K₂AgAlCl₆ (space group Fm-3m)
functional: PET-OMAD-S (machine-learned potential)
longitudinal speed of sound in a polycrystal: 4.100 km/s
transverse speed of sound in a polycrystal: 1.951 km/s
elastic Debye temperature: 224.9 K

marshite (CuI)
functional: MACE-MPA-0 (machine-learned potential)
longitudinal speed of sound in a polycrystal: 3.175 km/s
transverse speed of sound in a polycrystal: 1.566 km/s
elastic Debye temperature: 172.1 K
measured: longitudinal speed of sound 2.797 km/s (zincblende, single crystal, 300 K, Hill average of single-crystal constants, ultrasonic pulse), Debye temperature 165 K (from elastic constants, from the elastic constants measured by Hanson et al.)

BaCaTi₂O₆ (space group Fm-3m)
functional: rigid-ion Morse (force field)
longitudinal speed of sound in a polycrystal: 7.656 km/s
transverse speed of sound in a polycrystal: 4.349 km/s
elastic Debye temperature: 626.0 K

Ca₃CSe (space group Pm-3m)
functional: PET-OMat-S (machine-learned potential)
longitudinal speed of sound in a polycrystal: 6.038 km/s
transverse speed of sound in a polycrystal: 3.821 km/s
elastic Debye temperature: 432.3 K

face-centered cubic Ru
functional: GFN1-xTB (tight binding)
longitudinal speed of sound in a polycrystal: 5.894 km/s
transverse speed of sound in a polycrystal: 3.555 km/s
elastic Debye temperature: 484.9 K
measured: Ru (P63/mmc): longitudinal speed of sound 6530 m/s, Debye temperature 600 K (0 K); Ru (hcp, P63/mmc): transverse speed of sound 3740 m/s

face-centered cubic Au
functional: EAM (force field)
longitudinal speed of sound in a polycrystal: 3.254 km/s
transverse speed of sound in a polycrystal: 1.196 km/s
elastic Debye temperature: 157.3 K
measured: longitudinal speed of sound 3240 m/s, or 3.24 km/s (293 K, hard-drawn), transverse speed of sound 1.2 km/s (approximate), Debye temperature 170 K (fcc)

CuNi3 (space group Pm-3m)
functional: EAM (force field)
longitudinal speed of sound in a polycrystal: 5.570 km/s
transverse speed of sound in a polycrystal: 3.027 km/s
elastic Debye temperature: 450.4 K

GaY₃N₄ (space group P-43m)
functional: SevenNet-l3i5 (machine-learned potential)
longitudinal speed of sound in a polycrystal: 5.831 km/s
transverse speed of sound in a polycrystal: 2.666 km/s
elastic Debye temperature: 349.5 K

Re (space group Fm-3m)
functional: EAM (force field)
longitudinal speed of sound in a polycrystal: 5.301 km/s
transverse speed of sound in a polycrystal: 2.780 km/s
elastic Debye temperature: 377.0 K
measured: Re (P63/mmc): longitudinal speed of sound 5.36 km/s (298 K), transverse speed of sound 2.89 km/s (polycrystal), Debye temperature 430 K (calorimetric, low-temperature limit)

Ba2TiSnO6 (space group Fm-3m)
functional: SevenNet-l3i5 (machine-learned potential)
longitudinal speed of sound in a polycrystal: 6.519 km/s
transverse speed of sound in a polycrystal: 3.794 km/s
elastic Debye temperature: 521.3 K

CsCl-type MgLi
functional: PET-OMAD-S (machine-learned potential)
longitudinal speed of sound in a polycrystal: 5.907 km/s
transverse speed of sound in a polycrystal: 3.425 km/s
elastic Debye temperature: 418.3 K

half-Heusler ScAuSn
functional: DFT (PBEsol)
longitudinal speed of sound in a polycrystal: 4.275 km/s
transverse speed of sound in a polycrystal: 2.275 km/s
elastic Debye temperature: 269.8 K

KRbAu₂ (space group Fm-3m)
functional: r2SCAN+rVV10
longitudinal speed of sound in a polycrystal: 2.181 km/s
transverse speed of sound in a polycrystal: 1.200 km/s
elastic Debye temperature: 126.5 K

Ti (space group Fm-3m)
functional: PET-OMat-S (machine-learned potential)
longitudinal speed of sound in a polycrystal: 5.343 km/s
transverse speed of sound in a polycrystal: 2.729 km/s
elastic Debye temperature: 352.5 K
measured: Ti (P63/mmc): longitudinal speed of sound 6.3 km/s; Ti (phase not stated): transverse speed of sound 3125 m/s (polycrystal, 293 K, isotropic, unbounded solid), Debye temperature 420 K (low temperature limit)

TiCo (space group Pm-3m)
functional: PET-OMat-S (machine-learned potential)
remark: not the ground state
longitudinal speed of sound in a polycrystal: 5.849 km/s
transverse speed of sound in a polycrystal: 3.046 km/s
elastic Debye temperature: 428.8 K
measured: Debye temperature 400 K (from elastic constants, quoted from Siethoff)

MoCo₃ (space group Pm-3m)
functional: PET-OMat-S (machine-learned potential)
longitudinal speed of sound in a polycrystal: 6.362 km/s
transverse speed of sound in a polycrystal: 3.488 km/s
elastic Debye temperature: 513.2 K